[HSE06, of the electrons alone, at long wavelengths] Li2CaGeO4 (lithium calcium germanate) [I-42m]: double refraction = 0.009, refractive index = 1.731
[r2SCAN, of the electrons alone, at long wavelengths] CaMgF4 [P2_1/c]: double refraction = 0.016, refractive index = 1.439
[PBEsol+U, on the structure from r2SCAN+U, of the electrons alone, at long wavelengths] Na5Mn3Sb2O10 [P1]: double refraction = 0.172, refractive index = 2.086
[r2SCAN, of the electrons alone, at long wavelengths] CaGe4O9 [C2]: double refraction = 0.033, refractive index = 1.815
[HSE06, on the structure from r2SCAN+U, of the electrons alone, at long wavelengths] monoclinic cobalt metavanadate: double refraction = 0.193, refractive index = 2.245
[r2SCAN0, of the electrons alone, at long wavelengths] HfSiO4 [I41/amd]: double refraction = 0.050, refractive index = 1.849
[r2SCANh, of the electrons alone, at long wavelengths] AgGaTe2 [I-42d]: double refraction = 0.012, refractive index = 2.975 [measured: size of the birefringence = 0.017 (at 15000 nm), refractive index = 3.3 (chalcopyrite)]
[HSE06, on the structure from r2SCAN, of the electrons alone, at long wavelengths] SrFeSbO5 [C2/c]: double refraction = 0.108, refractive index = 1.921